Compound; Symmetry; Case; lab value; Functional; Remark; Result
tetragonal HfO2; -; -; HfO2 (phase not stated): band gap = 6.0 eV; evGW0@PBEsol; -; calculated energy gap 6.5 eV
Ga3B4P7; I-4m2; -2% equibiaxial strain in (100); -; PBEsol; -; lowest zone-center optical phonon frequency (negative if imaginary) 79.99 1/cm
NbTi2AlB; P4/mmm; -; -; PBEsol; -; mean atomic volume 15 Å^3/atom
SiC; P-6m2; -3% uniaxial strain parallel to [0001]; "unstrained SiC (4H, P63mc): electron mobility = 1000 cm²/(V s) (bulk mobility); unstrained SiC (6H, P63mc): hole mobility = 40 cm²/(V s) (300 K, drift mobility)"; PBEsol on HSE06 bands + SOC; -; "electron mobility averaged over all directions at 300 K 276.3 cm2/V·s; longitudinal electron mobility (parallel to stress, 300 K) 104.3 cm2/V·s; average electron mobility perpendicular to the stress at 300 K 362.2 cm2/V·s; directionally averaged hole mobility at 300 K 76.34 cm2/V·s; hole mobility along the stress direction at 300 K 41.38 cm2/V·s; average μh normal to the stress axis at 300 K 93.82 cm2/V·s"
Ba2Mg3CdGe4; C222; -; -; PBEsol; -; formation energy -0.5 eV per atom
Zr2TaSiC4; P3m1; -1.5% equibiaxial strain in (11-20); -; r²SCAN; -; mean atomic volume 14 Å^3/atom
MgSc2SeS2Te; P1; -; -; r²SCAN; doubtful: two programs disagree under PBEsol; mh* (harmonic average over directions) 2.391 m0
Hf4Nb4AlIn; Cmmm; -; -; PBEsol; without LO-TO splitting; maximum zone-center phonon frequency (no LO-TO splitting) 261 1/cm
Rb2Ba2BiSb; P-4m2; -; -; HSE06; -; calculated minimum direct band gap 1.316 eV
NiF3; R-3c; constrained to the PdF3 lattice; -; BLYP; -; net spin moment 0.3 μB/atom
gray tin (Sn); -; -2.4% equibiaxial strain in (001); unstrained Sn (Fd-3m): volume = 34.19 Å³/atom (diffraction); r²SCAN; -; mean atomic volume 34 Å^3/atom
NiCo2Pd; P4mm; -; -; r²SCAN; -; net spin moment 1.2 μB/atom
Cd4Zn4S5Se3; P3m1; -; -; HSE06; -; calculated energy gap 1.6 eV
La2PtZnSi2; P-6m2; -; -; HSE06; -; density of states N(E) averaged over approximately EF ± 0.2 eV 0.655 states/eV per atom
LaCu2Ga; R-3m; -; -; r²SCAN; -; "density of states N(E) averaged over approximately EF ± 0.2 eV 0.693 states/eV per atom; average Fermi velocity 4.200 10⁵ m/s"
WVC2; Amm2; -; -; PBEsol; -; "density of states N(E) averaged over approximately EF ± 0.2 eV 0.712 states/eV per atom; VRH shear modulus G 205.3 GPa; VRH Young's modulus 515.3 GPa; VRH Poisson's ratio 0.255; longitudinal sound speed in the polycrystalline material 7.500 km/s; isotropic aggregate VS 4.303 km/s"
K3Ta2BiO9; P-3m1; under biaxial strain of +2.25% in the (0001) plane, other dimensions fixed; -; r²SCAN; -; mean in-plane stress σ∥ (positive = tensile) 8.365 GPa
TaRhPt2; P4/mmm; -; -; PBEsol; without LO-TO splitting; maximum zone-center phonon frequency (no LO-TO splitting) 201 1/cm
Ba2AlTaO6; Fm-3m; -; -; r²SCAN; -; mean atomic volume 13 Å^3/atom
K2TiH6; P-62m; -; -; r²SCAN; -; average electron effective mass 2.28 m0
VNO; I4_1md; -; -; PBE0-1/3; -; calculated minimum direct band gap 2.950 eV
Mg3BeSTe3; R3m; -; -; PBEsol; -; "elastic stiffness coefficient c13 28.70 GPa; elastic stiffness coefficient c33 75.33 GPa; elastic stiffness coefficient c44 15.34 GPa; VRH Poisson's ratio 0.335; longitudinal sound speed in the polycrystalline material 4.261 km/s; isotropic aggregate VS 2.124 km/s"
Ga5AlN4Sb2; Pmm2; -; -; SCAN; -; density of states N(E) averaged over approximately EF ± 0.4 eV 0.134 states/eV per atom
PdGe; P213; at 5 GPa; PdGe (Pnma) at ambient pressure: volume = 15.75 Å³/atom (diffraction); PET-OMAD-S (machine-learned potential); -; mean atomic volume 15 Å^3/atom
MgV2O6; C2/m; -1.2% uniaxial strain parallel to [100]; -; PBEsol; -; long-wavelength index of refraction (isotropic average) 2.034
Ga3AlSbAs3; Amm2; -; -; r²SCAN; -; mean atomic volume 24 Å^3/atom
KSeO4; P-1; -; -; LDA; -; mean atomic volume 16 Å^3/atom
Sc2GaAlN4; I-4; +1.6% equibiaxial strain in (001); -; HSE06; -; calculated energy gap 4.0 eV
AlCu; I4_1/amd; -; -; SCAN; -; "density of states N(E) averaged over approximately EF ± 0.2 eV 0.341 states/eV per atom; average Fermi velocity 9.239 10⁵ m/s"
NiAs-type TiS; -; +4.5% [11-20]/[1-100] shear strain; -; PBEsol+DMFT; -; "maximum long-time d-shell magnetic moment in the paramagnetic phase 0.195 μB; largest equal-time local magnetic moment of any d shell 1.621 μB; mass enhancement m*/m 1.279"
MgScNO; P4/mmm; at 5 GPa; -; PET-OMAD-S (machine-learned potential); without LO-TO splitting; maximum zone-center phonon frequency (no LO-TO splitting) 560 1/cm
AuGaS2; I-42d; -; -; TASK; -; calculated minimum direct band gap 0.950 eV